Calculated properties

Task: estimate the r2SCAN meta-GGA result for hexagonal YHf2Cu6 [P6/mmm, #191].
Answer: E_form -0.1 eV atom⁻¹

Task: estimate the r2SCAN meta-GGA result for monoclinic Ag5Bi2F12 [C2/m, #12].
Answer: E_form -1.7 eV atom⁻¹

Q: What does r2SCAN meta-GGA give for orthorhombic Ti3Ir2Cu [Cmmm, #65]?
A: The E_form is -0.7 eV atom⁻¹.

Q: What does r2SCAN meta-GGA give for monoclinic Fe3CoB4 [Pm, #6]?
A: The E_form is -0.2 eV atom⁻¹.

Q: What does r²SCAN+rVV10 give for monoclinic Cs3AsTe3 [C2/m, #12]?
A: The E_form is -0.9 eV atom⁻¹.

Task: estimate the r2SCAN meta-GGA result for Cu9V4O18Cl2 [P-1].
Answer: E_form -1.5 eV atom⁻¹

Task: estimate the r²SCAN+U+rVV10 result for RbNaCoBr4 [P21/m].
Answer: E_form -1.4 eV atom⁻¹

Q: What does r2SCAN meta-GGA give for cubic YMg2 [Fd-3m, #227]?
A: The E_form is -0.1 eV atom⁻¹.
When YMg2 (P63/mmc) is measured, the formation enthalpy is -36.01 kJ/mol (calorimetry).

Q: What does r²SCAN+rVV10 give for trigonal HfP2O6Cl2 [P-3m1, #164]?
A: The E_form is -2.5 eV atom⁻¹.

Task: estimate the r2SCAN meta-GGA result for tetragonal La2Co3IrAs4 [P-4m2, #115].
Answer: E_form -0.8 eV atom⁻¹

Task: estimate the r²SCAN+rVV10 result for orthorhombic nitrosyl fluoride [P2_12_12_1, #19].
Answer: E_form -0.5 eV atom⁻¹

Task: estimate the r2SCAN meta-GGA result for Cu3SiO4 [I-42m].
Answer: E_form -1.4 eV atom⁻¹

Task: estimate the r2SCAN meta-GGA result for monoclinic Ag5Zn5Ga2 [C2/m, #12].
Answer: E_form 0.0 eV atom⁻¹

Task: estimate the r2SCAN meta-GGA result for hexagonal Hf2Be17 [P6_3/mmc, #194].
Answer: E_form -0.2 eV atom⁻¹

Q: What does r2SCAN meta-GGA give for orthorhombic Rb2CuAuO4 [Amm2, #38]?
A: The E_form is -1.0 eV atom⁻¹.

Q: What does r2SCAN meta-GGA give for La2RuIr3As4 [P-4m2]?
A: The E_form is -0.9 eV atom⁻¹.

Q: What does r²SCAN+rVV10 give for monoclinic Rb2RuBr4F2 [C2/m, #12]?
A: The E_form is -1.6 eV atom⁻¹.

Q: What does r²SCAN+rVV10 give for Sc2Br2Cl [C2/m]?
A: The E_form is -1.8 eV atom⁻¹.

Q: What does r2SCAN meta-GGA give for monoclinic CaGaAl [C2/m, #12]?
A: The E_form is -0.5 eV atom⁻¹.

Task: estimate the r2SCAN meta-GGA result for tetragonal VFe4Ir15 [P4/mmm, #123].
Answer: E_form -0.2 eV atom⁻¹

Q: What does r2SCAN meta-GGA give for orthorhombic Y3Ir6P5 [Pmmn, #59]?
A: The E_form is -1.1 eV atom⁻¹.

Q: What does r2SCAN meta-GGA give for TaVMo2 [P4/mmm]?
A: The E_form is -0.1 eV atom⁻¹.

Q: What does r2SCAN meta-GGA give for hexagonal Ce3Co11B4 [P6/mmm, #191]?
A: The E_form is -0.3 eV atom⁻¹.

Task: estimate the r²SCAN+U result for AgCoF4 [P-1].
Answer: E_form -1.8 eV atom⁻¹